Simulation summary

When rhombohedral Be$_{2}$SbO$_{3}$F in R3 is calculated with r2SCAN+rVV10, the G is 44 GPa and the modulus of elasticity in tension is 115 GPa. When hexagonal OsCr$_{2}$CsO$_{6}$ in P6$_{3}$22 is calculated with r2SCAN+U, the G is 24 GPa and the modulus of elasticity in tension is 64 GPa. When TiNiSn in P63mc is calculated with DFT-r2SCAN, the G is 70 GPa and the modulus of elasticity in tension is 178 GPa. When TiNiSn (F-43m) is measured, the Young's modulus is 171.6 GPa. When TiNiSn (half-Heusler, F-43m) is measured, the shear modulus is 67.5 GPa (isotropic polycrystal, printed as c44, RUS). We ran DFT-r2SCAN on cubic TaLaBa$_{2}$O$_{6}$ in Fm$\bar{3}$m and found that its G is 49 GPa and its modulus of elasticity in tension is 132 GPa. When hexagonal CrZrCa$_{2}$C$_{2}$N$_{2}$ in P6$_{3}$/mmc is calculated with DFT-r2SCAN, the G is 117 GPa and the modulus of elasticity in tension is 281 GPa. We ran DFT-PBEsol on orthorhombic Fe$_{4}$YSi$_{2}$ in Pnnm and found that its G is 84 GPa and its modulus of elasticity in tension is 215 GPa. When orthorhombic IrLaS$_{3}$ in Pnma is calculated with DFT-r2SCAN, the G is 47 GPa and the modulus of elasticity in tension is 123 GPa. We ran DFT-r2SCAN on Mn4OsIrPd4 in Amm2 and found that its G is 67 GPa and its modulus of elasticity in tension is 177 GPa. We ran DFT-r2SCAN on rhombohedral Cr$_{2}$ScN$_{2}$ in R$\bar{3}$m and found that its G is 122 GPa and its modulus of elasticity in tension is 291 GPa. We ran DFT-r2SCAN on HfMoCo4ZnAl in P4/mmm and found that its G is 100 GPa and its modulus of elasticity in tension is 254 GPa. We ran r2SCAN+U on monoclinic Ni$_{7}$Cu$_{2}$O$_{12}$ in C2/m and found that its G is 77 GPa and its modulus of elasticity in tension is 199 GPa. We ran DFT-r2SCAN on Fe4PS7 in R3 and found that its G is 134 GPa and its modulus of elasticity in tension is 309 GPa. When delta-tungsten carbide is calculated with DFT-r2SCAN, the G is 297 GPa and the modulus of elasticity in tension is 715 GPa. Measurements on WC (P-6m2) find a shear modulus of 270 GPa (ceramic, typical value) and a Young's modulus of 720 GPa (298 K). When rhombohedral TiSc$_{3}$O$_{2}$N$_{2}$ in R$\bar{3}$m is calculated with DFT-r2SCAN, the G is 141 GPa and the modulus of elasticity in tension is 346 GPa. When tetragonal GaMnY in P4/nmm is calculated with DFT-r2SCAN, the G is 46 GPa and the modulus of elasticity in tension is 114 GPa. When rhombohedral Cr$_{3}$VB$_{8}$ in R$\bar{3}$m is calculated with DFT-r2SCAN, the G is 246.8 GPa and the modulus of elasticity in tension is 563 GPa.